Calculated properties

Cd3Zn3Se5Te (P3m1), +1.6% (0001) biaxial strain
functional: r²SCAN
cell volume per atom: 27.3 Å³ per atom

RbCO (I4/mmm)
functional: r²SCAN
cell volume per atom: 18.5 Å³ per atom

Mn5FePt2Ni8 (P-1)
functional: r²SCAN
remark: doubtful: this method may have relaxed the cell to another structure than the given one
cell volume per atom: 12.4 Å³ per atom

La2Pd4Al3Si (P-4m2), +1.6% biaxial strain in the (100) plane
functional: rMS-RPBEl
cell volume per atom: 19.7 Å³ per atom

MoRu2Ni (P4/mmm), +0.8% uniaxial deformation along [100]
functional: GGA-PBEsol
cell volume per atom: 13.1 Å³ per atom

SrRh6Sn3As (P-6m2)
functional: r²SCAN
cell volume per atom: 17.8 Å³ per atom

tungstia (P-421m), -2.4% uniaxial deformation along [001]
functional: PET-OMat-S (machine-learned potential)
cell volume per atom: 14.1 Å³ per atom
lab value: unstrained WO3 (P21/c): volume = 13.22 Å³/atom (diffraction)

YPt2B2C (I4/mmm), -1% uniaxial strain along [001]
functional: HSE
cell volume per atom: 12.7 Å³ per atom

GdWO4 (Cmmm)
functional: GGA-PBEsol
cell volume per atom: 13.2 Å³ per atom

RuAl2 (Pnma)
functional: PET-OMat-S (machine-learned potential)
cell volume per atom: 14.1 Å³ per atom

Al5GaNP3As2 (Pm)
functional: SOGGA11
cell volume per atom: 19.1 Å³ per atom

Mg2Zn2CdSe4Te (Cm), ordering with Cm symmetry, 50% of pairs unlike
functional: PET-OMAD-S (machine-learned potential)
cell volume per atom: 26.2 Å³ per atom

NaSrTiBiO6 (F-43m)
functional: GGA-PBEsol
cell volume per atom: 12.9 Å³ per atom

HfTi2PdNi3P4 (Pm), +1% (001) biaxial strain
functional: PET-MAD-S 1.6 (machine-learned potential)
cell volume per atom: 14.3 Å³ per atom

PuCo2Si2 (Fmmm)
functional: MACE-MPA-0 (machine-learned potential)
cell volume per atom: 15.1 Å³ per atom

MgMn2SSe2 (Imm2)
functional: HSE
remark: not the ground state
cell volume per atom: 25.1 Å³ per atom

bismuth oxysulphide (Pnnm), +0.5% (100) biaxial strain
functional: GGA-PBEsol
cell volume per atom: 17.5 Å³ per atom

Sr2Ca2AsBiO (I4mm)
functional: GGA-PBEsol
cell volume per atom: 26.1 Å³ per atom

C12H12I4CuN2 (P-1)
functional: r²SCAN+D3(BJ)
cell volume per atom: 13.6 Å³ per atom

SrTiH4 (R-3m)
functional: HSE
cell volume per atom: 10.5 Å³ per atom

La8Sb3As2S3 (C2/m), -1% uniaxial deformation along [001]
functional: GGA-PBEsol
cell volume per atom: 28.9 Å³ per atom

Cu2CdSiTe4 (Aem2)
functional: PET-MAD-S 1.6 (machine-learned potential)
cell volume per atom: 28.3 Å³ per atom

NbRu2Fe (P4/mmm)
functional: r²SCAN
cell volume per atom: 14.6 Å³ per atom

C16H15 (P-1), at 1.5 gigapascals
functional: HSE06+D3(BJ)
remark: doubtful: the cell isn't fully relaxed
cell volume per atom: 7.8 Å³ per atom

Cs2N3Br (P4/mbm)
functional: SevenNet-0 (machine-learned potential)
cell volume per atom: 29.7 Å³ per atom

RuRh2In3 (P4/mmm)
functional: MACE-MPA-0 (machine-learned potential)
cell volume per atom: 17.0 Å³ per atom

Nb2WCo4Ag (Pmmm)
functional: r²SCAN
cell volume per atom: 13.4 Å³ per atom

Hf2Zr2SSe7 (P3m1), +1.5% (0001) biaxial strain
functional: rev-vdW-DF2
cell volume per atom: 25.2 Å³ per atom

PdPtAuZn (I4/mmm)
functional: r²SCAN
cell volume per atom: 15.2 Å³ per atom

Ti2Pt2SiGe (P21/m), at 8 GPa
functional: r²SCAN
cell volume per atom: 14.6 Å³ per atom

zircon-type yttrium vanadate, -1% (100) biaxial strain
functional: r²SCAN
cell volume per atom: 13.1 Å³ per atom
lab value: unstrained YVO4 (I41/amd): volume = 13.28 Å³/atom (diffraction)

Sc3Ni2Ag (P4/mmm), +1.2% (100) biaxial strain
functional: r²SCAN
cell volume per atom: 17.3 Å³ per atom